{"compound": "FeO7P2Zn", "space_group": "P-1, no. 2", "method": "r²SCAN+U", "elastic constant C24 [GPa]": 5.1, "elastic constant C25 [GPa]": 9.9, "elastic constant C26 [GPa]": 5.3, "elastic constant C34 [GPa]": 5.7, "elastic constant C35 [GPa]": 13.9, "elastic constant C36 [GPa]": -2.9}
{"compound": "Rb2SrCaBr6", "space_group": "P21/c", "method": "r²SCAN+rVV10 shifted to the HSE06 gap", "direct absorption edge (α = 1 μm⁻¹) [eV]": 5.92, "calculated blueshift of the absorption onset from the bandgap [eV]": 0.03, "direct absorption edge (α = 10 μm⁻¹) [eV]": 6.55, "direct absorption coefficient at 589 nm [per μm]": 0.00, "ideal solar cell efficiency for a 0.5 μm thick absorber with direct absorption only [%]": 0.0}
{"compound": "Ga4PdRhSr2", "space_group": "Amm2, no. 38", "method": "r2SCAN", "elastic constant C11 [GPa]": 96.6, "elastic constant C12 [GPa]": 68.2, "elastic constant C13 [GPa]": 31.8, "elastic constant C22 [GPa]": 126, "elastic constant C23 [GPa]": 32.5, "elastic constant C33 [GPa]": 74.9}
{"compound": "S3Sc2", "space_group": "R-3m, no. 166", "lab value": "S3Sc2 (Fddd): band gap = 2.53 eV (powder, diffuse reflection spectroscopy)", "method": "HSE06", "calculated bandgap energy [eV]": 2.61}
{"compound": "As2LiRb2Sn", "space_group": "Ibam, no. 72", "method": "r²SCAN+rVV10", "formation energy from the elements [eV atom⁻¹]": -0.54}
{"compound": "Cl6InK2Rb", "space_group": "R3, no. 146", "method": "r²SCAN+rVV10", "average volume per atom [Å3/atom]": 31.8}
{"compound": "Ca2RhPtSn4", "space_group": "Amm2", "method": "r2SCAN", "bulk resistivity times mean free path along the axis where the product is largest [×10⁻¹⁶ Ω m²]": 22.6}
{"compound": "AgBr2F4Pt", "space_group": "C2/m, no. 12", "method": "r2SCAN", "Bader volume averaged over Ag sites [Å3]": 18.4, "Bader volume averaged over Pt sites [Å3]": 13.4, "Bader volume averaged over Br sites [Å3]": 26.9, "Bader volume averaged over F sites [Å3]": 14.3}
{"compound": "HfNi10Y", "space_group": "Pmmm, no. 47", "method": "r2SCAN", "plasma frequency ω_p [eV]": 3.88, "rms Fermi velocity ⟨v_F²⟩^(1/2) [×10⁵ m/s]": 3.27, "figure of merit ρ_0λ [×10⁻¹⁶ Ω m²]": 12.3, "minimum plasma frequency [eV]": 3.44, "maximum plasma energy ħω_p [eV]": 4.27, "product of bulk resistivity and mean free path (ρ_0λ) along the optimal axis [×10⁻¹⁶ Ω m²]": 10.2}
{"compound": "Nb2NiO9Sr3", "space_group": "P-3m1, no. 164", "method": "r²SCAN+U", "bulk modulus K [GPa]": 159}
{"compound": "Hf3Co2Pd", "space_group": "P4/mmm", "method": "r2SCAN", "n(Hf 5d) per atom summed over filled states": 3.1, "band center ε_5d − E_F of occupied Hf states [eV]": -2.66, "n(Co 3d) per atom summed over filled states": 7.7, "band center ε_3d − E_F of occupied Co states [eV]": -2.60, "n(Pd 4d) per atom summed over filled states": 9.2, "band center ε_4d − E_F of occupied Pd states [eV]": -3.99}
{"compound": "beta-Cs2I4O11", "method": "r²SCAN shifted to the HSE06 gap", "refractive index extrapolated to infinite wavelength": 1.92, "ε_∞": 3.67, "refractive index at a wavelength of 589 nm": 1.97, "birefringence in the long-wavelength limit": 0.043, "Δn at 589 nm": 0.049, "Abbe number": 24}
{"compound": "LiNaPaSe3", "space_group": "P2_1/m, no. 11", "method": "HSE06", "calculated direct gap E_g^dir [eV]": 2.09}
{"compound": "SmGaSb2", "space_group": "C2221", "method": "r²SCAN+rVV10", "Bader volume averaged over Sm sites [Å3]": 19.7, "Bader volume averaged over Ga sites [Å3]": 19.3, "Bader volume averaged over Sb sites [Å3]": 32.1}
{"compound": "Ce2Rb2S6Sc", "space_group": "C2/m, no. 12", "method": "r²SCAN+rVV10", "total magnetic moment per atom [μB per atom]": 0.09}
{"compound": "La2Mg4NiAu", "space_group": "Amm2", "method": "r2SCAN", "unscreened Drude plasma energy [eV]": 3.09, "smallest principal Drude plasma energy ħω_p [eV]": 2.54, "lowest plasmon energy [eV]": 11.11, "plasmonic figure of merit −ε′/ε″ at 633 nm": 0.30, "solar absorptivity of the opaque material [%]": 38, "light transmittance τ_v of a 10 nm layer [%]": 22}